Crystal, Symmetry, Case, Method, Remark, Result, measured
ordered chalcopyrite zinc tin phosphide, -, -, HSE06, -, calculated band gap 1.7 eV, band gap = 1.45 eV (chalcopyrite)
rock-salt barium sulfide, Fm-3m, -, "the study of doping limits (r²SCAN, against HSE06's band edges)", -, p-type doping limit above the valence-band top -0.10 eV; n-type doping limit below the conduction-band bottom -1.57 eV, -
Rh2O3, R-3c, -, r2SCAN, -, net moment 0.0 μB/atom, -
cobalt dioxide, P-3m1, -, PBE, -, volume 12 Å³/atom, CoO2 (Cm): volume = 10.12 Å³/atom (diffraction)
Rh3In4Ge3, R-3m, -, r2SCAN, -, energy of formation -0.4 eV/atom, -
"boron-doped silicon (1×10¹⁸ cm⁻³) topped by 20 nm doped with phosphorus to 5×10²⁰ cm⁻³, after a drive-in of 0.002 s at 1250 °C", -, -, r²SCAN solubility by mass action in a pair-diffusion simulation, -, active dopant at the surface 32.3 10¹⁹ cm⁻³, -
FeB-type YNi, -, -, r2SCAN, -, density 6.10 g/cm³; energy above competing phases -44 meV/atom; cohesive energy 4.76 eV/atom; states at Fermi level 0.70 per eV per atom, -
Th2N2Te, I4/mmm, -, r²SCAN+rVV10, -, density 9.42 g/cm³; energy above competing phases -360 meV/atom; cohesive energy 7.11 eV/atom, "density = 9.44 g/cm³ (U2N2Sb type, X-ray density, X-ray diffraction)"
dinickel boride, I4/mcm, -, r2SCAN, -, energy of formation -0.3 eV/atom, "formation enthalpy = -63.8 kJ/mol, or -0.22 eV/atom (tetragonal, 298 K)"
LiGaO2, Pna21, -, "r²SCAN+rVV10, averaged at 300 K", -, mean hole mass 1.88 mₑ, -
Hg2GaTaO6, R-3, -, r²SCAN+rVV10, -, energy of formation -1.8 eV/atom, -
ScGaS3, R-3m, -, HSE06+D3, -, net moment 0.0 μB/atom, -
Ni2RuZnGa2, Amm2, (001) surface, the study of adsorption in BEEF-vdW (on RPBE's structures), -, spread of the adsorption energy of H over BEEF-vdW's ensemble 0.09 eV; spread of the adsorption energy of CH3 over BEEF-vdW's ensemble 0.13 eV; spread of the adsorption energy of H less that of CH3 over BEEF-vdW's ensemble 0.10 eV, -
sodium metaborate, R-3c, -, "r²SCAN+U ΔSCF, scaled to measurement", -, estimated energy of Eu²⁺'s lowest 4f-5d absorption 2.76 eV, -
Y2O2ICl, P4mm, -, r²SCAN+rVV10, -, net moment 0.0 μB/atom, -
"layer of Pt3Sn on the (0001) face of rhenium (strain −1%, temperature 200 °C)", -, -, VASP (RPBE), -, lowest exchange energy with the second layer 1.05 eV; M-CO stretch of atop CO 421 cm⁻¹; C-O stretch of atop CO 2060 cm⁻¹; desorption temperature 147 K; CO coverage 0.00 ML, -
(100) NaCl-type strontium oxide surface, -, -, r²SCAN+rVV10, -, surface energy 0.8 J/m2, -
T2-molybdenum borosilicide, -, H_i, r2SCAN, -, binding energy of one added H atom -0.07 eV; volume that one added H atom takes up 2.0 Å³; change of the cell's net moment with one H atom added 0.00 μB, -
cesium stannate, Cmcm, -, "the study of doping limits (r²SCAN, against HSE06's band edges)", -, p-type doping limit above the valence-band top 0.83 eV; n-type doping limit below the conduction-band bottom 0.22 eV, -
Y2BrF5, P-3, -, GW (G₀W₀@r²SCAN), -, calculated band gap 8.2 eV, -
Ca point defect in the Al17Ga19N36 host, -, -, "HSE06 level and multiphonon plus radiative capture, with detailed balance", -, DLTS peak temperature 457 K, -
InGaS3, Cc, -, r2SCAN, -, volume 24 Å³/atom, -
thallium cadmium chloride, Cmcm, gap: HSE06, the Bethe-Salpeter equation (on r²SCAN's bands), -, binding energy of the lowest singlet exciton by the Bethe-Salpeter equation 0.620 eV; height of the first bright exciton above the lowest singlet 0.000 meV; separation of the lowest singlet from the first that isn't dark 0.000 meV; total oscillator strength of the first bright exciton 0.10 per nm³; best-polarised oscillator strength of the first bright exciton 0.3 per nm³, -
Ca2BeGe2O7, P-421m, -, r2SCAN, -, net moment 0.0 μB/atom, -
CdSc2O4, Fd-3m, -, LDA, -, volume 12 Å³/atom, -
DyRu3B2, P6/mmm, -, r2SCAN, 4f moments left out, net moment 0.0 μB/atom, -
MgTeO4, I41md, -, r2SCAN, -, volume 11 Å³/atom, -
BaLaMnH6, F-43m, -, r2SCAN, -, volume 12 Å³/atom, -
Rb4In2O3, C2/m, -, optB86b-vdW, -, energy of formation -1.2 eV/atom, -
"Ge:Ga (N_Ga = 10^20.25 cm⁻³, T_growth = 900 °C)", -, -, "HSE (25% exact exchange in Si, 33% in Ge)", -, acceptor level 0.00983 eV, -
Fe2PdSb2Te4, P21/c, -, r²SCAN+rVV10, -, volume 23 Å³/atom, -
K3OBr, Pm-3m, -, r2SCAN, -, net moment 0.0 μB/atom, -